Calculated properties

According to PBEsol, Mn7Pd9 in I4/mmm (remark: not the ground state) has a cell volume per atom of 14.4 Å³ per atom.
At the PBEsol level, CdTiVO4 in Cm (in the MnTiVO4 lattice) shows a net magnetization of 0.32 Bohr magnetons per atom.
According to HSE06, Y3Zn2Ga in P-3m1 ((0001) in-plane biaxial strain of +0.8%) has a DOS within ~0.2 eV of EF of 0.597 states/eV per atom, an E(ε) − E(0) of 1.524 meV/atom and a half-trace of the in-plane stress tensor (compression negative) of 1.218 GPa.
According to LDA, a sheet of InSiTe3 (-3% biaxial strain in its plane) has a computed band gap Eg of 0.68 eV.
At the PBEsol level, ScGa2AlN4 in Pmm2 shows a n at 193 nm of 2.110, an optical extinction coefficient at a wavelength of 193 nm of 1.855 and a direction-averaged n(0) of 2.449.
According to r2SCAN+rVV10, ordered Sr0.25Ca1.75Ni in P1 has a DOS within ~0.4 eV of EF of 0.786 states/eV per atom.
According to AM05, BaAgCuBi2 in P4/nmm has a DOS within ~0.2 eV of EF of 0.378 states/eV per atom.
At the r2SCAN+D3(BJ) level, SbSeI in Pnma ((001) in-plane biaxial strain of +0.75%) shows a cell volume per atom of 32.3 Å³ per atom. When unstrained SbSeI (Pnma) is measured, the volume is 31.15 Å³/atom (diffraction).